Simulation summary

## LuCuO2 (P63/mmc), -1% biaxial strain in the (10-10) plane
PBEsol results
remark: without LO-TO splitting
top zone-centre optical mode: 758 1/cm

## Ge4SSe3 (R-3m)
PBEsol results
remark: without LO-TO splitting
top zone-centre optical mode: 228 1/cm

## monoclinic Sr2GeO4 (strontium orthogermanate) (P2_1/m, no. 11), pressure: 2 GPa
PBEsol results
remark: without LO-TO splitting
top zone-centre optical mode: 735 1/cm

## monoclinic Sb2O3 (antimony(III) oxide) (P2_1/c, no. 14), biaxially strained by -2.4% in the (010) plane
PET-OMat-S+D3(BJ) (machine-learned potential) results
remark: without LO-TO splitting
top zone-centre optical mode: 616 1/cm
experimental value: unstrained Sb2O3 (Pccn): highest zone-centre phonon 683 cm⁻¹ (by Raman scattering)

## LiAgTa2O6 (R3)
PBEsol results
remark: without LO-TO splitting
top zone-centre optical mode: 900 1/cm

## orthorhombic Na2Pd3O4 (Immm, no. 71), +2% strain along [001], no Poisson relaxation
MACE-MPA-0 (machine-learned potential) results
remark: without LO-TO splitting
top zone-centre optical mode: 514 1/cm

## ZrSe3 (P21/m), +2% uniaxial strain along [010]
r2SCAN+D3(BJ) results
remark: without LO-TO splitting
top zone-centre optical mode: 303 1/cm
experimental value: unstrained ZrSe3 (ZrSe3 type, P21/m): highest zone-centre phonon 302 cm⁻¹ (Ag mode, Se-Se pair stretch, Raman)

## rhombohedral CdHgZn5Te7 (R3m, no. 160)
r2SCAN results
remark: without LO-TO splitting
top zone-centre optical mode: 197 1/cm